AlS (Imm2) by r²SCAN → bulk modulus B 35 GPa
Ca$_{6}$La$_{6}$ScGa$_{6}$Al$_{6}$Hf$_{6}$SbO$_{48}$ (P1), (001) surface by r²SCAN → γ$_{surf}$ 1.37 J/m^2
silver tungsten oxide Ag$_{4}$WO$_{5}$ (I$\bar{4}$), temperature: 600, bands: hse06, carriers: holes, doping: 19 by phonons at Γ and the response to a field (r2SCAN+U) → DC dielectric constant specified in the AMSET settings 7.9, effective polar-optical-phonon (POP) energy 22 meV
calcium gallium oxide Ca$_{2}$Ga$_{2}$O$_{5}$ (Ima2) by r2SCAN, for one domain at 0 K → abs(d$_{33}$) 6.1 pC/N
TiTaB2 (Pmmm) by r²SCAN → elastic shear modulus 205 GPa, Young modulus 482 GPa
neodymium zinc germanide Nd$_{2}$Zn$_{6}$Ge$_{3}$ (P$\bar{6}$2m) by r²SCAN (remark: 4f moments left out) → total magnetic moment per atom 0.00 μB/atom
Cs$_{4}$BaSr$_{3}$Sb$_{3}$AsO$_{12}$ (R3), temperature: 300 by Boltzmann equation in r2SCAN → average κ$_{L}$ (r2SCAN, 300 K) 0.38 W/m·K, smallest eigenvalue of the κ$_{L}$ tensor at room temperature (r2SCAN-BTE) 0.36 W/m·K, κ$_{ph}$ anisotropy ratio (max/min, 300 K, r2SCAN-BTE) 1.09, average frequency-normalised phonon linewidth at room temperature (Boltzmann transport, r2SCAN) 7.27 %, fraction of the phonon thermal conductivity carried by interband tunneling at room temperature (r2SCAN BTE) 56.54 %
silver zinc gallium selenide AgZn$_{2}$GaSe$_{4}$ (I$\bar{4}$2m) by Boltzmann equation in r2SCAN → fraction of the phonon thermal conductivity carried by interband tunneling at room temperature (r2SCAN BTE) 3.87 %, κ$_{L}$,max/κ$_{L}$,min (r2SCAN, 300 K) 1.1, κ$_{lat}$ along the lowest-conductivity axis (T = 300 K, r²SCAN) 3.01 W/m·K, mean phonon Γ/ω (r2SCAN, 300 K) 2.1 %, orientation-averaged phonon thermal conductivity at room temperature from r²SCAN Boltzmann transport calculations 3.14 W/m·K
platinum aluminum silicide Pt$_{2}$AlSi$_{3}$ (P$\bar{4}$m2) by r²SCAN → principal plasma energy ratio ħω_p,mid/ħω_p,max 1, solar absorptance of a flat surface 43 %, light transmittance τ$_{v}$ of a layer of thickness 10 nm under daylight illumination 49 %, Q$_{LSP}$ (−ε′/ε″) at 633 nm 0.35, R(633 nm) 46 %, absolute reflectance anisotropy between polarizations at 633 nm 4 points
MgCd3Se4 (P-43m), temperature: 300 by r2SCAN+rVV10 → lattice thermal conductivity along [001] at room temperature obtained by solving the BTE with r2SCAN force constants 4.76 W/m·K
cesium lead tin germanide Cs$_{4}$PbSnGe$_{2}$ (I$\bar{4}$) by r²SCAN → total magnetic moment per atom 0.00 μB/atom
TlCdSbS$_{3}$ (Pmn2$_{1}$) by r²SCAN → heat of formation -0.52 eV/atom
Cu$_{2}$SCl (R3m) by r²SCAN → elastic shear modulus 18 GPa, Young modulus 48 GPa
ThFeCo$_{3}$Sn$_{3}$Sb$_{9}$ (R3) by r2SCAN+rVV10 → bulk modulus B 100 GPa
LuAu3O6 (C2/m), temperature: 900, bands: hse06, carriers: electrons, doping: 19 by phonons at Γ and the response to a field (r2SCAN) → DC dielectric constant specified in the AMSET settings 14.2, effective polar-optical-phonon (POP) energy 22 meV
sodium sulfide Na$_{2}$S$_{3}$ (Cmcm) by DD-r2SCANH → calculated band gap E$_{g}$ 2.61 eV
half-Heusler MgCuSn, (100) surface by r²SCAN → γ$_{surf}$ 1.12 J/m^2
intermetallic CoNiBe$_{2}$ (I4/mmm), (116) surface, no spin by r²SCAN → γ$_{surf}$ 3.17 J/m^2
NaBa$_{3}$Hf$_{2}$Nb$_{2}$O$_{12}$ (P$\bar{4}$m2) by r²SCAN → density ρ 7.01 g/cc, energy relative to competing phases 22 meV per atom, cohesive energy 6.61 eV/atom, total DOS at the Fermi energy 0.20 per eV per atom
intermetallic ScZr$_{2}$ (Immm), spin-orbit: if heavy by r2SCAN with the coupling to phonons → Sommerfeld constant from r2SCAN with any spin-orbit coupling correction included 18.06 mJ/(mol K²)
MoO3 (P-1) by r²SCAN → bulk modulus B 35 GPa
intermetallic Y$_{3}$InBi$_{4}$ (Pm$\bar{3}$m) by r²SCAN → bulk modulus B 55 GPa
cesium potassium phosphide CsK$_{2}$P (P6$_{3}$mc) by HSE06 → calculated minimum vertical gap between the valence and conduction bands 0.95 eV
Mg$_{2}$InSbSe$_{2}$ (Imm2) by r²SCAN → total magnetic moment per atom 0.00 μB/atom
strontium thorium vanadium oxide SrThV$_{2}$O$_{6}$ (P2$_{1}$/m) by r2SCAN+U → elastic shear modulus 79 GPa, Young modulus 206 GPa
MoSiP2S (P3m1) by r2SCAN+rVV10 → volume per atom 18.3 Å^3/atom
intermetallic Fe$_{2}$Co$_{3}$Al (P4/mmm) by GGA-PBEsol → phonon-limited electrical resistivity at room temperature in the lowest-resistivity direction 5.05 μΩ-cm, average current spin polarisation with electron–phonon scattering alone 89 %, magnitude of the mean phonon-limited current spin polarization 89 %, maximum current spin polarization in any direction (electron–phonon scattering only) 95 %
InGaSeS$_{2}$ (Cmc2$_{1}$) by r2SCAN+rVV10 → total magnetic moment per atom 0.00 μB/atom
copper iron oxide CuFeO$_{2}$ (I$\bar{4}$2d) by r2SCAN+U → volume per atom 11.7 Å^3/atom; vs measured: CuFeO2 (R-3m): volume 11.41 Å³/atom (diffraction)
hafnium nickel oxide Hf$_{3}$NiO (Cmcm), (010) surface, no spin by r²SCAN → vacuum work function 3.80 eV
Sc4Tc3In (Pmma) by r²SCAN → total magnetic moment per atom 0.00 μB/atom
YHS (P$\bar{6}$m2) by HSE06 → calculated band gap E$_{g}$ 2.50 eV